At the DFT (PBEsol) level, ordered MgTe₀.₂₅S₀.₂₅Se₀.₅ (space group P2/m) shows a volume of 20.9 Å³ per atom.

At the DFT (PBE) level, ordered Hf₀.₅Zr₀.₅Al₃(100) (space group I4mm) (8.0 Å thin film) shows a work function of 4.41 eV.

According to r2SCAN+rVV10, vanadium(III) chloride (VCl₃) (space group R-3) has a largest spin moment on one atom of 1.863 μB.

At the HSE03 level, zircon-type calcium chromate shows a calculated band gap of 3.34 eV.

According to DFT (PBE), InGaNAs(11-20) (space group R3m) (5.7 Å thin film) has a surface energy of 0.65 J/m².

At the PBE+D3 level, BiAsS₂I₂ (space group Pmc2₁) shows an electron effective mass of 0.30 electron masses.

According to PBE+D3, Te₂S (space group C2) (remark: doubtful) has an electron effective mass of 0.19 electron masses.

At the DFT-LDA level, Sb substituting for Ti in Pb2ZrTiO6 (space group P4mm) (1 in 4) (remark: doubtful) shows a net spin moment of the cell of 0.000 μB and a largest spin moment on one atom of 0.000 μB.

According to PBE+D3, a 2D form of hexagonal gallium telluride (space group P6₃/mmc) (2-layer slab) has a calculated smallest direct gap of 1.333 eV. Experiment gives GaTe (P63/mmc) a smallest direct gap of 1.45 eV (film, optical transmission).

At the HSE06@PBE level, In₂GaP₃(11-20) (space group P3m1) (10.1 Å thin film) shows a calculated band gap of 1.69 eV.

At the TPSS level, face-centered cubic yttrium shows a volume of 31.8 Å³ per atom. In experiments on Y (P63/mmc), the volume is 33.01 Å³/atom (diffraction).

At the MACE-MPA-0+D3(BJ) (machine-learned potential) level, neutral V_{Zn} in zinc oxide (ZnO) (space group F-43m) (supercell of 32 atoms, under oxygen-rich conditions) shows a formation energy of 1.61 eV.

According to r2SCAN meta-GGA, TaNb₂N₃(11-20) (space group P-6m2) (7.3 Å thin film) has a density of states within about 0.2 eV of the Fermi level of 0.500 states/eV per atom.

At the DFT (PBEsol) level, Ni₂Ag₃(100) (space group C2/m) (3.8 Å thin film) shows a density of states within about 0.2 eV of the Fermi level of 1.250 states/eV per atom, a spin polarisation near the Fermi level of -70.30 % and a largest spin moment on one atom of 0.502 μB.

According to DFT (PBEsol), AlInO₃(10-10) (space group P6₃/mmc) (8.5 Å thin film) has a mean distance to the nearest neighbour of 1.905 Å, a distance between the film's outermost nuclei of 7.662 Å and a shortest distance between two atoms of 1.749 Å.

According to MACE-MPA-0 (machine-learned potential), neutral In_{Ga} in ordered In₀.₇₅Ga₀.₂₅N (space group Pm) (32-atom simulation cell, with respect to the elemental phases) has a formation energy of 0.89 eV.